DFT results

LaBC5 in C222_1 by DFT-r2SCAN -> computed energy band gap 0.0 eV
Ca3WO6 in R-3 by r²SCAN+U -> computed energy band gap 3.9 eV; vs experimental value: Ca3WO6 (P21/c): band gap = 3.6 eV (powder, diffuse reflectance)